DFT results

| Formula | Space group | Case | Method | Calculated bandgap [eV] | measured |
|---|---|---|---|---|---|
| Pb4HfZrSn2O12 | Amm2, #38 | -0.5% equibiaxial strain in (100) | r2SCAN meta-GGA | 2.85 | - |
| ZrPtSe4 | P2/m, #10 | [001]–[010] shear strain: +3.38% | r²SCAN+rVV10 | 0.23 | - |
| MnCr2O4 | I41md | - | HSEsol | 3.80 | MnCr2O4 (Fd-3m): band gap = 2.5 eV (single crystal, 10 K, optical conductivity onset from reflectivity) |
| AgGaSSe | C2 | C2 order | r2SCAN meta-GGA | 0.90 | AgGaSSe (alloy, I-42d): band gap = 2.33 eV (nanostructure, UV-vis absorption edge extrapolation) |
| AlB2N3 | Cmc2_1, #36 | pressure: 16 GPa | DFT (PBE) | 4.01 | - |
| SnS2 | - | sheet | HSE06 hybrid DFT | 2.46 | - |
| half-Heusler ZrPdSn | - | -1.5% equibiaxial strain in (111) | GW (G0W0 from PBE) | 0.63 | - |
| AuCuSn2 | P-3m1 | +1.5% biaxial strain in the (10-10) plane | DFT (PBEsol) | 0.00 | - |
| potassium tetrafluorogallate | I-4m2, #119 | - | HSE03 | 7.24 | - |
| Pb4SSeTe2 | Pm, #6 | - | HSE03 | 0.88 | - |
| TaV2NbSi4 | Pmmm | on the lattice of TaZr2NbSi4 | DFT (PBEsol) | 0.00 | - |
| WTaSi2 | P-6m2, #187 | - | DFT-LDA | 0.00 | - |
| β-germanium telluride | - | - | DFT (PBE) | 0.35 | GeTe (R3m): optical gap = 0.8 eV (crystalline, approximate absorption edge, probably Burstein-shifted above the true gap) |
| Sn3Pb3C4Ge2 | P3m1, #156 | - | DFT (PBE) | 0.00 | - |
| YScGa2N4 | Cm | - | HSEsol | 2.26 | - |
| Ga3P2As | P-4m2 | +2.25% uniaxial strain along [100], other dimensions held | PBE0@PBE | 2.54 | - |
| Al4N3As | Amm2, #38 | - | DFT (PBE) | 0.00 | - |
| rock salt barium sulfide | Fm-3m, #225 | +2% strain along [110], no Poisson relaxation | AM05 | 2.32 | unstrained BaS (Fm-3m): band gap = 3.78 eV |
| Ba2PbSnO6 | P4/mmm | +3% biaxial strain in the (001) plane, other dimensions held | DFT (PBE) | 0.00 | - |
| ordered Mg0.2Zn0.8O | R3m, #160 | +0.5% equibiaxial strain in (0001) | PBEsol0 | 3.30 | Mg0.2Zn0.8O (wurtzite, P63mc): band gap = 3.58 eV (film, 300 K, UV-Vis transmittance and reflectance) |
| Hf2NbTa2C5 | Imm2, #44 | - | LAK | 0.00 | - |
| SiPBr | Ima2, #46 | +3% uniaxial strain parallel to [001] | PBE+D3(BJ) | 0.95 | - |
| defect chalcopyrite cadmium indium telluride | I-4, #82 | +0.8% uniaxial strain parallel to [001] | HSE06 hybrid DFT | 1.55 | unstrained CdIn2Te4 (I-4): band gap = 1.27 eV (optical absorption) |
| Hf2TiGeO8 | P2, #3 | -1.5% uniaxial strain parallel to [001] | DFT (PBEsol) | 3.03 | - |
| AgCuAl2 | P4/mmm, #123 | - | DFT (PBE) | 0.00 | - |
| InGaAlSb3 | Imm2 | - | DFT (PBEsol) | 0.19 | - |
| YCo3B2 | P6/mmm | +3% biaxial strain in the (0001) plane | DFT (PBE) | 0.00 | unstrained YCo3B2 (P6/mmm): band gap = 0 eV (a metal, no gap) |
| Ga2Al2PAs3 | Cm, #8 | -2% uniaxial strain parallel to [100] | r2SCAN meta-GGA | 1.33 | - |
| In3GaSe3S | P3m1 | +2% biaxial strain in the (0001) plane | HSE06 hybrid DFT | 0.77 | - |
| Cd3BeSe2Te2 | P3m1, #156 | - | DFT (PBE) | 0.43 | - |
| zinc blende ZnO | - | -1.5% biaxial strain in (111), no Poisson relaxation | GW (G0W0 from PBE) | 1.77 | unstrained ZnO (zinc blende, F-43m): band gap = 3.27 eV |
| tantalum dioxide | Pa-3, #205 | - | rev-vdW-DF2 | 0.00 | TaO2 (P42/mnm): band gap = 0.3 eV (film, spectroscopic ellipsometry) |